{"compound": "AlGaIn2O6", "space_group": "R3", "method": "MACE-MPA-0 (machine-learned potential)", "shear sound speed (polycrystalline) [km/s]": 3.571, "Debye temperature (elastic) [K]": 533.4}
{"compound": "vacancy-ordered double perovskite rubidium hexachlorostannate", "method": "DFT-PBEsol", "remark": "doubtful: it includes the strain energy of another functional's geometry", "ΔE_f [eV atom⁻¹]": -1.54, "experiment": "formation enthalpy = -1529 kJ/mol (powder, 298 K, solution calorimetry)"}
{"compound": "Sr4PtAu3As4", "space_group": "P63/mmc", "method": "DFT-PBE", "density of states within about 0.4 eV of the Fermi energy [states/eV per atom]": 0.178}
{"compound": "YScTa2O8", "space_group": "P2", "method": "MACE-MPA-0 (machine-learned potential)", "bulk modulus B_0 [GPa]": 145}
{"compound": "AgInI4", "space_group": "P2/m", "method": "PBE+D3(BJ)", "unit cell dimension a [Å]": 6.711, "b-axis length [Å]": 4.237, "cell parameter along the c axis [Å]": 7.315, "density [g/cm3]": 5.830, "avg. NN distance r_NN [Å]": 2.943, "interaxial angle β in the conventional cell [deg]": 90.25}
{"compound": "Cu2NF", "space_group": "P-4m2", "system": "O-on-F substitution, doped with 12.5% oxygen", "method": "RPBE+D3", "density of states within about 0.4 eV of the Fermi energy [states/eV per atom]": 0.376}
{"compound": "RhCo(11-20)", "space_group": "R-3m", "system": "t_film = 5.3 Å", "method": "DFT-PBE", "density of states within about 0.2 eV of the Fermi energy [states/eV per atom]": 1.244, "DOS spin polarization near E_F [%]": -48.20, "largest local magnetic moment (spin contribution) [μB]": 2.113}
{"compound": "Li3FeN2 (lithium iron nitride)", "space_group": "C2/c", "system": "neutral Li-on-Fe antisite defect, 24-atom supercell, referenced to the pure elements", "method": "vdW-DF-cx", "remark": "doubtful: it includes the strain energy of another functional's geometry", "defect formation enthalpy ΔH_f [eV]": 0.32}
{"compound": "Si2GeSn", "space_group": "P3m1", "system": "In-on-Si substitution (next to 1 Ge and 3 Sn), doped with 25% indium", "method": "DFT (LDA)", "density of states within about 0.4 eV of the Fermi energy [states/eV per atom]": 0.183}
{"compound": "Sn3GeO8", "space_group": "C2/m", "system": "In-on-Sn substitution (site 1 of 2), 1 in every 12 substituted", "method": "DFT-r2SCAN", "substitution energy E_sub [eV]": 2.29}
{"compound": "TiGeSi2N4O2", "space_group": "P1", "method": "HSEsol", "calculated bandgap [eV]": 4.01}
{"compound": "SiGe2N4(010)", "space_group": "P21/m", "system": "t_film = 7.6 Å", "method": "DFT-PBEsol", "surface energy [J m⁻²]": 2.36}